First-principles data

Compound; Space group; System; Method; Remark; Result; experiment
tetragonal Cu1 In1 Ni2; P4/mmm; -; vdW-DF3-opt2; -; lowest optical-branch frequency at the BZ center (negative for an imaginary mode) 120.0 cm-1; -
β-Nb2N; P-31m; -; PBEsol+DMFT; -; "long-time d-shell moment in the paramagnet (maximum over sites) 0.068 μB; largest unscreened (instantaneous) d-shell local moment 1.677 μB; QP mass enhancement 1.096"; -
trigonal Mg2 S3 Te3 Zn4; P3m1; -; DFT (r2SCAN); -; electron effective mass m* 0.20 m_0; -
alpha-Ti; P63/mmc; +4.5% shear, axes [11-20] and [1-100]; DFT-PBEsol; "doubtful: differences from other cells or methods may come from unequal k-meshes, smearings or other settings; without LO-TO splitting"; highest phonon wavenumber at q = 0 (without LO–TO splitting) 187 cm-1; -
tetragonal As2 Hf1 Si2 Zr1; P4mm; -; SevenNet-l3i5 (machine-learned potential); -; volume per atom 17.9 A^3/atom; -
CdZn4STe4; I-4; -; PBE0-1/3; -; lowest optical-branch frequency at the BZ center (negative for an imaginary mode) 60.08 cm-1; -
hexagonal C1 F1 K1 O3 Sr1; P-6m2; -; HSE06@PBE; -; calculated direct band gap 5.953 eV; optical gap = 6.36 eV (single crystal, UV transmission cut-off wavelength)
Mo2N; R-3m; -; DFT-PBEsol; -; intrinsic resistivity at 300 K 29.0 μΩ cm; -
Mg2CdSe2Te; Cmc21; -2% uniaxial strain along [100]; WC; -; volume per atom 29.1 A^3/atom; -
triclinic As2 Cd1 Mg1 P2 Sn2; P1; -1.5% [100] uniaxial strain; HSEsol; -; "calculated direct band gap 1.294 eV; E_strain 0.917 meV per atom; σ (uniaxial, tension positive) -0.742 GPa"; -
tetragonal Al6 B1 Ga1 N8; P-4m2; (001) in-plane biaxial strain of +2%, no out-of-plane cell relaxation; M06-HF; -; calculated energy band gap 9.76 eV; -
GdScO2; R-3m; -; hybrid DFT (HSE06); -; largest on-site spin moment 6.890 μB; -
rhombohedral Mo3 Ni1 Ta2; R-3m; -; hybrid DFT (HSE06); -; E_form 0.04 eV atom⁻¹; -
TaTe2H; R3m; -; SOGGA11-X; -; calculated energy band gap 3.34 eV; -
rhombohedral Bi2 S4 Sr1; R-3m; -; r2SCAN+rVV10; -; E_form -1.05 eV atom⁻¹; -
Cs2PbSb2; Ibam; -; DFT (LDA); -; E_form -0.34 eV atom⁻¹; -
hexagonal Al3 Cd2 Sr1; P6/mmm; -; DFT-PBEsol; -; K0 55 GPa; -
trigonal Be1 Cd2 Te3; P3m1; -; MS0; -; volume per atom 30.5 A^3/atom; -
rhombohedral F3 Pt1; R-3c; -; AM05; -; volume per atom 14.4 A^3/atom; -
trigonal Cd3 Mg1 Te4; P3m1; -1% [1-100] uniaxial strain; MACE-MPA-0 (machine-learned potential); -; volume per atom 36.2 A^3/atom; -
ullmannite-type IrSbSe; -; -; PET-OMAD-S (machine-learned potential); -; volume per atom 19.7 A^3/atom; -
BaCu3O4; Cmmm; +3% biaxial strain in the (010) plane; PBEsol+SOC; -; magnetization M 0.06 μB/atom; -
cubic Cu2 Gd1 Mg1; Fm-3m; -; DFT (r2SCAN); -; magnetization M 1.93 μB/atom; -
tetragonal Al2 Sr1 Te4; I422; (001) plane strained biaxially by -1.5%; rVV10; -; "E_strain 2.596 meV per atom; average in-plane normal stress (+ tensile, − compressive) -0.837 GPa"; -
tetragonal In1 Nb1 Ta2; P4/mmm; -; HSE12; doubtful; average electron speed at the Fermi level 4.586 10⁵ m/s; -
tetragonal Ba1 Hf1 Li2 O4; I-42m; -; DFT (r2SCAN); -; volume per atom 14.0 A^3/atom; -
triclinic Mo3 O12 W1; P1; -; DFT (r2SCAN); -; static εr 23.8; -
tetragonal Ca1 In1 N1; P4/nmm; in the SrInN lattice; hybrid DFT (HSE06); without LO-TO splitting; highest phonon wavenumber at q = 0 (without LO–TO splitting) 633 cm-1; -
cubic In1 Y2 Zn1; Fm-3m; -; DFT (r2SCAN); without LO-TO splitting; highest phonon wavenumber at q = 0 (without LO–TO splitting) 154 cm-1; -
trigonal Ag1 Rh2 Ru3; P3m1; -; MGGAC; -; density of states N(E) averaged over approximately EF ± 0.2 eV 1.063 states/eV per atom; -
rhombohedral Hf1 P1 Si1 Zr1; R3m; -; PET-OMat-S (machine-learned potential); without LO-TO splitting; highest phonon wavenumber at q = 0 (without LO–TO splitting) 362 cm-1; -
hcp Ar; -; under an applied pressure of 2 GPa; PBE0-1/3; -; calculated direct band gap 12.16 eV; Ar (solid, Fm-3m) at ambient pressure: band gap = 14.16 eV (4.2 K, exciton absorption series limit)